Calculated properties

Task: estimate the HSE06 result for As3BN (P1, No. 1).
Answer: calculated smallest direct gap 1.74 eV and bandgap calculated with spin–orbit coupling (SOC) 1.64 eV

Task: estimate the HSE06 result for smirnite (Bi2O5Te).
Answer: calculated smallest direct gap 3.14 eV
Measurements on it find a band gap of 3.21 eV.